TaS₂, neutral point defect V_Ta in a sheet, 36-atom cell; r2SCAN meta-GGA; electronic density of states near the Fermi level (within about 0.4 eV) 0.366 states/eV per atom
Cs₄Au₇Sn₂ in R-3m, #166, point defect Li_Au (6-fold site), 1 in 14; DFT (PBEsol); electronic density of states near the Fermi level (within about 0.4 eV) 0.260 states/eV per atom
SrLaSi₄ in P2/c, #13; DFT (PBE); electronic density of states near the Fermi level (within about 0.4 eV) 0.374 states/eV per atom
MoAl₁₂ in Im-3, #204, neutral point defect V_Al, 26-atom cell; DFT-LDA; electronic density of states near the Fermi level (within about 0.4 eV) 0.416 states/eV per atom
CuRu in P4/mmm; DFT (PBEsol); electronic density of states near the Fermi level (within about 0.4 eV) 1.253 states/eV per atom
FeCo₄ in I4/mmm, #139, neutral point defect V_Fe, 25-atom cell; DFT (PBE); electronic density of states near the Fermi level (within about 0.4 eV) 1.119 states/eV per atom; DOS spin polarization near EF -64.53 %; net μ_spin per cell 43.28 μB; largest local spin magnetic moment μ_spin 2.670 μB
ZrTi₂N₃ in I4/mmm, #139, neutral point defect V_N (next to 2 Ti and 4 Zr), 30-atom cell; r²SCAN+D3(BJ); electronic density of states near the Fermi level (within about 0.4 eV) 0.402 states/eV per atom
Sr₂SnRuO₆ in I4/m, #87, point defect N_O (6-fold site), 16.7% N; TPSS; electronic density of states near the Fermi level (within about 0.4 eV) 0.388 states/eV per atom; DOS spin polarization near EF 40.60 %; net μ_spin per cell 1.009 μB; largest local spin magnetic moment μ_spin 0.562 μB
S-MgCuAl₂, neutral point defect V_Al, 32-atom cell; DFT-LDA; electronic density of states near the Fermi level (within about 0.4 eV) 0.309 states/eV per atom
LaOs₄As₁₂ in Im-3, #204, neutral point defect V_Os, 34-atom cell; optB88-vdW; electronic density of states near the Fermi level (within about 0.4 eV) 0.218 states/eV per atom
InGa2PSb2 in P3m1; DFT-LDA; electronic density of states near the Fermi level (within about 0.4 eV) 0.110 states/eV per atom
CoNi₃Al₄ in R-3m, #166, point defect Cu_Co, 1 in 4; DFT (PBEsol); electronic density of states near the Fermi level (within about 0.4 eV) 0.473 states/eV per atom
fcc Co; TPSS; electronic density of states near the Fermi level (within about 0.4 eV) 1.059 states/eV per atom; DOS spin polarization near EF -69.98 %; largest local spin magnetic moment μ_spin 1.621 μB [expt.: Co (cubic close-packed (fcc), nanocrystalline, Fm-3m): ordered moment 1.8 μB (film, 21.6 nm, for Co, 300 K, SQUID magnetometry)]
RhCo₂ in P3m1, #156, point defect Ni_Rh (site 2 of 4), 25% Ni; DFT (PBE); electronic density of states near the Fermi level (within about 0.4 eV) 1.088 states/eV per atom; DOS spin polarization near EF -32.31 %; net μ_spin per cell 16.04 μB; largest local spin magnetic moment μ_spin 1.853 μB
NaCl-type ZnS; AM05 (remark: doubtful); electronic density of states near the Fermi level (within about 0.4 eV) 0.097 states/eV per atom
ZrTiSi2 in Pmn21, neutral Ti-on-Zr antisite, 32-atom cell; DFT (PBE); electronic density of states near the Fermi level (within about 0.4 eV) 0.398 states/eV per atom
Co₂NiCu₂Al₅ in P4mm, #99, point defect Si_Al (site 1 of 5), 10% Si; DFT (PBEsol) (remark: doubtful: the run may have ended in a false, metastable or unconverged electronic or spin state); electronic density of states near the Fermi level (within about 0.4 eV) 0.398 states/eV per atom; DOS spin polarization near EF -3.87 %; net μ_spin per cell 0.675 μB; largest local spin magnetic moment μ_spin 0.323 μB
YNi₂Ge₂ in I4/mmm, #139, neutral point defect Hᵢ, 25-atom cell; DFT (PBE); electronic density of states near the Fermi level (within about 0.4 eV) 0.588 states/eV per atom
TaNbW₂Se₈ in Pmm2, #25, neutral point defect V_Se (site 4 of 4), 24-atom cell; GFN1-xTB (tight binding); electronic density of states near the Fermi level (within about 0.4 eV) 0.542 states/eV per atom
MoN in P63/mmc, neutral H interstitial, 32-atom cell; vdW-DF-cx; electronic density of states near the Fermi level (within about 0.4 eV) 0.420 states/eV per atom
GeSi₄C in P3m1, #156, neutral point defect V_Si (site 3 of 4), 24-atom cell; r2SCAN meta-GGA; electronic density of states near the Fermi level (within about 0.4 eV) 0.173 states/eV per atom
Be₂YN₂Br in P-6m2, #187, point defect Te_Br, 1 in 4; DFT (PBEsol) (remark: doubtful: the average over energy may be far from the value at the Fermi level itself, and can even change the other way); electronic density of states near the Fermi level (within about 0.4 eV) 0.258 states/eV per atom
ThCr2Si2-type BaPd₂As₂, neutral point defect V_Pd, 25-atom cell; r²SCAN+SOC; electronic density of states near the Fermi level (within about 0.4 eV) 0.480 states/eV per atom
Li₂AgAl in F-43m, #216, point defect Pb_Al, 1 in 8; DFT-LDA; electronic density of states near the Fermi level (within about 0.4 eV) 0.319 states/eV per atom
CoNi₂Si₆ in P-3m1, #164; LDA (VWN); electronic density of states near the Fermi level (within about 0.4 eV) 0.215 states/eV per atom
CoNiCu in P3m1, #156, point defect Li_Cu, 11.1% Li; WC; electronic density of states near the Fermi level (within about 0.4 eV) 1.038 states/eV per atom; DOS spin polarization near EF -62.80 %; net μ_spin per cell 19.2 μB; largest local spin magnetic moment μ_spin 1.601 μB
TiHfCN in R-3m, #166; DFT (PBE); electronic density of states near the Fermi level (within about 0.4 eV) 0.309 states/eV per atom
TiTaGe2Si2 in F222; WC+SOC; electronic density of states near the Fermi level (within about 0.4 eV) 0.311 states/eV per atom
211 MAX phase V₂AlC; DFT (PBEsol); electronic density of states near the Fermi level (within about 0.4 eV) 0.546 states/eV per atom
Nb₈CN₇ in P-3m1, #164; PW91; electronic density of states near the Fermi level (within about 0.4 eV) 0.278 states/eV per atom
Mo₃B₂ in P4/mbm, #127; DFT (PBE); electronic density of states near the Fermi level (within about 0.4 eV) 0.532 states/eV per atom
Hf₅C₃N₂ in C2/m, #12, point defect S_C (site 1 of 2), 1 in 9; DFT (PBE); electronic density of states near the Fermi level (within about 0.4 eV) 0.230 states/eV per atom